With DFT (PBEsol), we obtain for anti-K2NiF4-type Ca4Sb2O (-1% (001) biaxial strain) (remark: without LO-TO splitting) a maximum zone-center phonon frequency (no LO-TO splitting) of 369 cm-1.
Calculations on Co4PtSi10 (space group C2/m) with MACE-MPA-0 (machine-learned potential) yield a mean atomic volume of 14 Å^3/atom.
With LAK, we obtain for C14 Laves phase TiFe2 (space group P63/mmc, hexagonal) (-4.5% (0001) biaxial strain) (remark: doubtful) a calculated E_gap of 0.0 eV.
Calculations on Ga3AlN4 (space group P3m1) with DFT (PBEsol) yield a mean atomic volume of 11 Å^3/atom.
With DFT (PBE), we obtain for Tb3CoGaS7 (space group P63) an enthalpy of formation of -1.8 eV per atom.
With DFT (PBE), we obtain for B1 RbCl a mean atomic volume of 38 Å^3/atom. Experimentally, it has a volume of 35.60 Å³/atom (diffraction).
Calculations on TaTiV2O8 (space group Cm, monoclinic) (-3% (001) biaxial strain) with DFT (PBEsol) yield a magnetic moment per atom of 0.2 μ_B/atom.
With DFT-LDA, we obtain for TlInSe3 (space group R3m, rhombohedral) a C11 of 100.3 GPa, a C12 of 42.34 GPa, a C13 of 36.05 GPa, a C33 of 65.27 GPa and a C44 of 0.11 GPa.